Task: estimate the MACE-MPA-0 (machine-learned potential) result for the strontium scandium niobium oxide Sr₂ScNbO₆ (Fm-3m) (fixed Ba₂ScNbO₆ cell) (remark: without LO-TO splitting).
Answer: highest zone-center phonon 751 cm-1

Task: estimate the HISS+SOC result for the Mo-Au-Ag compound MoAu₂Ag (P4/mmm).
Answer: density of states within about 0.2 eV of the Fermi level 0.460 states/eV per atom and mean Fermi velocity 4.907 10⁵ m/s

Task: estimate the GGA-PBEsol result for the zinc silicide Zn₃Si (P6₃/mmc) (remark: doubtful: the cell is unstable against strain in DFT).
Answer: elastic constant C11 78.20 GPa, elastic constant C12 128.0 GPa, elastic constant C13 72.15 GPa, elastic constant C33 88.87 GPa and elastic constant C44 -15.41 GPa

Task: estimate the HSE result for Ba2CuO2F (R-3m).
Answer: calculated band gap 3.91 eV

Task: estimate the GGA-PBEsol result for the silver tin telluride Ag₂SnTe₃ (Imm2).
Answer: formation energy -0.08 eV/atom

Q: What does PBE0 give for BrFr₂I₄P (I4mm)?
A: The volume is 50.0 Å³/atom.

Task: estimate the r²SCAN result for the tantalum cobalt boride TaCo₂B₂ (Fmmm).
Answer: density of states within about 0.4 eV of the Fermi level 0.501 states/eV per atom and highest zone-centre vibration of the computed cell 667.9 cm⁻¹

Task: estimate the GGA-PBEsol result for the titanium molybdenum aluminum carbide Ti₅MoAl₂C₄ (P-3m1).
Answer: formation energy -0.74 eV/atom

Q: What does HSE give for Sr4SiGeO8 (F222) (+1.5% shear strain between [100] and [001])?
A: The calculated band gap is 5.35 eV.

Task: estimate the HSE result for the Mn-Al compound MnAl (Pm-3m) (under biaxial strain of -0.8% in the (110) plane).
Answer: volume 14.7 Å³/atom

Task: estimate the SevenNet-0 (machine-learned potential) result for Al₂BrCuSe₃ (Cm).
Answer: lowest optical phonon at the zone centre (negative if imaginary) 47.39 cm⁻¹

Q: What does DFT-LDA give for K2SrTa2O7 (I4/mmm)?
A: The calculated band gap is 1.97 eV.
Experiment gives it a band gap of 3.8 eV (powder, diffuse reflectance).

Task: estimate the PET-OMat-S (machine-learned potential) result for the strontium gold antimonide Sr₂AuSb (Fm-3m).
Answer: volume 31.1 Å³/atom

Q: What does PBE0 give for Ca4OS3 (Pmn21) (+1.2% shear strain between [100] and [010])?
A: The lowest optical phonon at the zone centre (negative if imaginary) is 48.03 cm⁻¹.

Q: What does HSE give for the calcium tungsten oxide Ca₃WO₆ (C2/m)?
A: The mean distance from Ca to its 5 nearest neighbours is 2.348 Å.

Q: What does r²SCAN give for HfZrTa2Si2 (Cm)?
A: The lattice constant a is 8.976 Å, the lattice constant b is 5.152 Å, the lattice constant c is 6.348 Å, the density is 10.99 g/cm³, the mean distance to the nearest neighbour is 2.660 Å and the β of the conventional cell is 134.9 °.

Task: estimate the DFT-LDA result for Al₂BNP₂ (Cm).
Answer: volume 13.5 Å³/atom

Task: estimate the MACE-MPA-0 (machine-learned potential) result for the hafnium aluminum selenide HfAlSe (P4/nmm).
Answer: elastic constant C44 63.19 GPa and Poisson's ratio (Hill average) 0.281

Task: estimate the PBEsol+U result for the copper indium gallium telluride Cu₂InGaTe₄ (I-4) (under biaxial strain of +0.75% in the (110) plane).
Answer: calculated band gap 0.37 eV
Measurements on Cu2InGaTe4 (alloy, I-42d) find a band gap of 1.27 eV (film, optical absorption).

Task: estimate the rev-vdW-DF2 result for Hf2SSe3 (Pm) (remark: doubtful: it includes the strain energy of another functional's geometry).
Answer: formation energy -1.47 eV/atom

Q: What does r²SCAN give for ordered Sn₀.₅Ge₀.₅ (P3m1)?
A: The volume is 28.8 Å³/atom.

Task: estimate the PET-OMat-S (machine-learned potential) result for W2IrRh5 (Amm2).
Answer: shear modulus (Hill average) 151.9 GPa, Young's modulus (Hill average) 390.4 GPa, highest zone-centre vibration of the computed cell 254.6 cm⁻¹, energy of mixing from WIr3 and WRh3 in the P63/mmc structure -7.533 meV/atom, Poisson's ratio (Hill average) 0.285 and longitudinal speed of sound in a polycrystal 5.710 km/s

Task: estimate the rVV10 result for S₇SeTa₂W₂ (P3m1) (remark: without LO-TO splitting).
Answer: highest zone-center phonon 373 cm-1

Q: What does evGW0@r²SCAN give for the potassium lithium magnesium selenide KLiMgSe₂ (I-4m2)?
A: The calculated band gap is 4.43 eV.